Computed values

Formula	Space group	System	Theory	Remark	Result	experimental value
Ti2NbB2	P4/mbm	-	BEEF-vdW	-	average DOS within approximately ±0.2 eV of the Fermi level 0.835 states/eV per atom	-
Sc₂SbP	P6₃/mmc, no. 194	-	GGA-PBEsol	-	cell volume per atom 21.1 A^3/atom	-
K4Na3AgO4	I-42m	-	GGA-PBEsol	-	cell volume per atom 16.4 A^3/atom	-
GePbCSn	P-4m2	-	r²SCAN+rVV10	-	cell volume per atom 22.9 A^3/atom	-
Al₄BiAsSb₂	R3m, no. 160	-	PET-OMAD-S (machine-learned potential)	without LO-TO splitting	maximum zone-center phonon frequency (no LO-TO splitting) 341 1/cm	-
CdCuOS	P4/nmm	-	PBEsol+SOC	-	average DOS within approximately ±0.2 eV of the Fermi level 0.312 states/eV per atom	-
Ti₂RuZn	P4/mmm, no. 123	+2% uniaxial strain along [001]	PET-OMAD-S (machine-learned potential)	without LO-TO splitting	maximum zone-center phonon frequency (no LO-TO splitting) 291 1/cm	-
K₂SrTa₂O₇	I4/mmm, no. 139	at 3 GPa	DSH	-	calculated band gap 5.11 eV	K2SrTa2O7 (I4/mmm): optical gap = 3.8 eV (roughly, at an unstated temperature, by diffuse reflectance, on a powder)